Computed values

When Sn2GeSeTe2 (P3m1) is calculated with DFT (PBE), the G_H is 18.71 GPa, the Young's modulus (Voigt–Reuss–Hill average) is 46.84 GPa, the elastic constant C11 is 73.11 GPa and the elastic constant C12 is 19.00 GPa.

We ran SevenNet-0 (machine-learned potential) on FeSO4F (C2/c) (remark: not the ground state) and found that its G_H is 28.20 GPa, its Young's modulus (Voigt–Reuss–Hill average) is 69.15 GPa, its VRH Poisson's ratio is 0.226, its aggregate compressional wave velocity V_P is 4.948 km s⁻¹, its transverse sound velocity v_t of the polycrystalline aggregate is 2.943 km s⁻¹ and its Debye temperature (elastic) is 418.6 K.

When NiCoFe (I4mm) is calculated with MEAM (force field), the G_H is 70.22 GPa, the Young's modulus (Voigt–Reuss–Hill average) is 187.9 GPa, the elastic constant C11 is 345.7 GPa, the elastic constant C12 is 85.09 GPa, the elastic constant C13 is 148.3 GPa and the elastic constant C33 is 285.0 GPa. In experiments on NiCoFe (alloy, Fm-3m), the shear modulus is 65 GPa (isotropic average from single-crystal sound velocities). In experiments on NiCoFe (Fm-3m), the Young's modulus is 162 GPa (polycrystal).

We ran PBE+D3(BJ) on In2CuLiTe4 (I-4) and found that its G_H is 15.70 GPa, its Young's modulus (Voigt–Reuss–Hill average) is 41.46 GPa, its formation energy referenced to the I-42d phases of CuInTe2 and LiInTe2 is 3.322 meV atom⁻¹, its VRH Poisson's ratio is 0.320, its aggregate compressional wave velocity V_P is 3.312 km s⁻¹ and its transverse sound velocity v_t of the polycrystalline aggregate is 1.703 km s⁻¹.